DFT (PBE) gives CdZn3S4 (P3m1) (+2.4% uniaxial strain along [1-100]) an electron band mass of 0.16 m₀.

DFT (PBEsol) gives rhombohedral AlGaO3 (#148) a mass density of 5.258 g cm⁻³, an avg. NN distance rNN of 1.884 angstrom, an a of 4.886 angstrom, a c lattice constant of 13.26 angstrom and a mean distance d_avg of the 6 nearest atoms from the Al site of 1.918 angstrom.

r2SCAN meta-GGA predicts that orthorhombic CHf2N2Ti (#44) (+2.25% biaxial strain in the (001) plane, other dimensions held) has an avg. NN distance rNN of 2.235 angstrom, a shortest N–X distance (X in the first shell) of 2.241 angstrom and a distance from N to its farthest first-shell neighbor of 2.303 angstrom.

DFT (PBEsol) gives hexagonal B2Mn (#191) (remark: not the ground state) an average DOS within approximately ±0.2 eV of the Fermi level of 0.309 states/eV per atom, an average vF of 4.987 10⁵ m/s, a spin polarisation near the Fermi level of -1.40 % and a max. atomic spin moment ms of 1.706 Bohr magnetons. In the lab, it shows an ordered moment of 2.6 μB (powder, for Mn, neutron diffraction).

vdW-DF gives rhombohedral Al3O6Sc (#146) a heat of formation of -3.28 eV atom⁻¹.

vdW-DF-cx predicts that tetragonal HfO4Zr (#119) (+3% shear strain between [110] and [001]) has an energy difference ΔE with respect to the unstrained lattice of 0.847 meV/atom and a shear stress τ of 0.642 GPa.

r2SCAN meta-GGA gives Cr3C2 (Pnma) an average DOS within approximately ±0.4 eV of the Fermi level of 0.665 states/eV per atom.

DFT (PBEsol) predicts that tetragonal Al8LaMn4 (#139) has a magnetic moment of 0.65 μB per atom.

HSE06@PBE predicts that Li2TaNbO6 (R3) has a calculated electronic band gap of 5.46 eV.

r²SCAN+rVV10 predicts that tetragonal Ge2Ta (#139) has a calculated electronic band gap of 0.00 eV. When Ge2Ta (C40, P6222) is measured, the band gap is 0 eV (a metal, no gap).

Stillinger-Weber (force field) gives orthorhombic Hg2Te3Zn (#44) (+0.75% biaxial strain in the (010) plane) a V/N of 32.1 Å3/atom.

MACE-MPA-0 (machine-learned potential) gives ScCu3In2O6 (C2/m) (-1.2% biaxial strain in the (001) plane) a V/N of 13.7 Å3/atom.

rev-vdW-DF2 predicts that hexagonal graphite (C) (-2.4% biaxial strain in the (0001) plane, other dimensions held) has an avg. NN distance rNN of 1.389 angstrom, a shortest C–X distance (X in the first shell) of 1.389 angstrom and a distance from C to its farthest first-shell neighbor of 1.389 angstrom.

HSEsol gives fluorite-type F2Mg a calculated electronic band gap of 8.22 eV. In the lab, F2Mg (P42/mnm) shows a band gap of 12.4 eV (reflectance).

DFT-LDA predicts that rock-salt AgF has a V/N of 13.9 Å3/atom. As measured, it has a volume of 14.89 Å³/atom (diffraction).

DFT-LDA predicts that CuAu-I-type AsGa2Sb has a V/N of 24.9 Å3/atom.

PBE0 predicts that tetragonal Ag2KPS4 (#121) (on the lattice of KAg2SbS4) has a calculated minimum direct energy gap of 3.435 eV.

DFT (PBE) predicts that monoclinic LiYO2 (P21/c) (-1.2% biaxial strain in the (001) plane) has an a of 6.173 angstrom, a lattice parameter b of 6.057 angstrom, a c lattice constant of 6.371 angstrom, a mass density of 4.082 g cm⁻³, an avg. NN distance rNN of 1.986 angstrom and a shortest Li–X distance (X in the first shell) of 1.892 angstrom. Experiment gives LiYO2 (P21/c) a = 6.116, b = 6.189, c = 6.197 Å (structure determination, on the paper's own axes). Experiment gives unstrained LiYO2 (phase not stated) a density of 4.12 g/cm³.

r2SCAN meta-GGA gives trigonal AlN2Nb (#164) (-2.4% biaxial strain in the (0001) plane) a V/N of 9.3 Å3/atom.

PBEsol+D3 gives a sheet of InS (+6% biaxial strain in its plane) an ionization potential of 6.10 eV.

DFT (PBE) predicts that a sheet of Zr2Sn2Te3Se5 has an electron work function of 5.56 eV.

DFT (PBEsol) predicts that PbCdTe2 (R-3m) (-0.5% biaxial strain in the (11-20) plane) has a V/N of 29.7 Å3/atom.

rev-vdW-DF2 gives Pb3Si5 (P3m1) (+3% shear strain between [11-20] and [1-100]) an average DOS within approximately ±0.2 eV of the Fermi level of 0.265 states/eV per atom, an energy difference ΔE with respect to the unstrained lattice of 2.139 meV/atom and a shear stress τ of 0.711 GPa.

DFT (PBE) predicts that orthorhombic NiScSn (#62) has a magnetic moment of 0.00 μB per atom.